DFT results

MgB2O4 (C2) by PBE0 -> cell volume per atom 9.8 Å^3/atom
orthorhombic LaPd2Ga (Cmcm) by DFT (r2SCAN) -> cell volume per atom 19.9 Å^3/atom
monoclinic LaBC5 (Pm) by DFT (r2SCAN) -> cell volume per atom 11.0 Å^3/atom
monoclinic Gd2AlGe6 (C2/m) by DFT (r2SCAN) -> cell volume per atom 20.4 Å^3/atom
tetragonal HfNi6Si (P4/mmm) by DFT (r2SCAN) -> cell volume per atom 11.5 Å^3/atom
Ta2WSe (P4/nmm) by r²SCAN+rVV10 -> cell volume per atom 18.0 Å^3/atom
tetragonal Bi2O3 (P4/nmm) by HSE06+D3 -> cell volume per atom 16.0 Å^3/atom; vs observed: Bi2O3 (P-421c): volume 16.88 Å³/atom (diffraction)
orthorhombic Cr2OCl2 (Fddd) by r²SCAN+U -> cell volume per atom 18.9 Å^3/atom
hexagonal Rb2KTlTe4 (P-6m2) by r²SCAN+rVV10 -> cell volume per atom 42.9 Å^3/atom
hexagonal Zr6SiSb2 (P-62m) by DFT (PBE) -> cell volume per atom 21.8 Å^3/atom
orthorhombic CoBeB (Pmn21) by DFT (PBEsol) -> cell volume per atom 8.2 Å^3/atom
hexagonal Mg3Cd5B4 (P-6m2) by DFT (r2SCAN) -> cell volume per atom 15.2 Å^3/atom
tetragonal CrSeCl (I41md) by DFT (r2SCAN) -> cell volume per atom 21.9 Å^3/atom
tetragonal RbRa2Nb3O10 (P4/mmm) by hybrid DFT (HSE06) -> cell volume per atom 15.8 Å^3/atom
orthorhombic Bi2SiO5 (Cmc21) by DFT (r2SCAN) -> cell volume per atom 14.0 Å^3/atom
monoclinic Rb2KLuBr6 (P21/c) by r²SCAN+rVV10 -> cell volume per atom 35.8 Å^3/atom
orthorhombic CaAgAs (Pnma) by DFT (PBE) -> cell volume per atom 21.9 Å^3/atom; vs observed: CaAgAs (P-62m): volume 21.32 Å³/atom (diffraction)
cubic ThMg16Al12 (I-43m) by DFT (r2SCAN) -> cell volume per atom 20.0 Å^3/atom
cubic Ba2WMoO6 (Fm-3m), nonmagnetic calculation by DFT (r2SCAN) -> cell volume per atom 13.2 Å^3/atom
cubic Na3Sb by DFT (r2SCAN) -> cell volume per atom 26.0 Å^3/atom; vs observed: Na3Sb (P63/mmc): volume 29.48 Å³/atom (diffraction)
KMn2Se3 (C2/m) by r²SCAN+rVV10 -> cell volume per atom 28.3 Å^3/atom
orthorhombic GeTe2 (Pna21) by HSEsol -> cell volume per atom 32.8 Å^3/atom
orthorhombic Li7N2Cl (Cmmm) by r²SCANh -> cell volume per atom 12.6 Å^3/atom
tetragonal Ba3GeTc2O9 (P4/mmm) by DFT (r2SCAN) -> cell volume per atom 12.8 Å^3/atom